Formula	Symmetry	Case	Method	Result	experiment
CsKH2I4	I422	-	MS0	E_f -0.89 eV/atom	-
Al4SeS5	Cm	-	r2SCAN+D3(BJ)	average distance from Se to the nearest atom 2.448 angstrom; average distance from S to the nearest atom 2.256 angstrom	-
BaCaF2	R-3m	-	PBEsol	lowest optical phonon frequency at Γ (imaginary shown as negative) 106.2 cm⁻¹	-
Li2CdSnS4	I-42m	+3% biaxial strain in the (001) plane, other dimensions held	MACE-MPA-0+D3(BJ) (machine-learned potential)	E_strained − E_unstrained 11.72 meV/atom; direction-averaged in-plane stress σip (positive for tension) 2.644 GPa	-
C40 TaSi2	-	-	optB88-vdW	cell volume per atom 14.9 Å³ per atom	volume = 14.47 Å³/atom (diffraction)
TiMg2	P6/mmm	-	BEEF-vdW	lowest optical phonon frequency at Γ (imaginary shown as negative) -44.80 cm⁻¹	-
ScInAl2N4	R-3m	-1.2% biaxial strain in the (0001) plane	r2SCAN	cell volume per atom 9.9 Å³ per atom	-
AgCuAl2Te4	I-42m	-	LDA	B0 58 GPa	-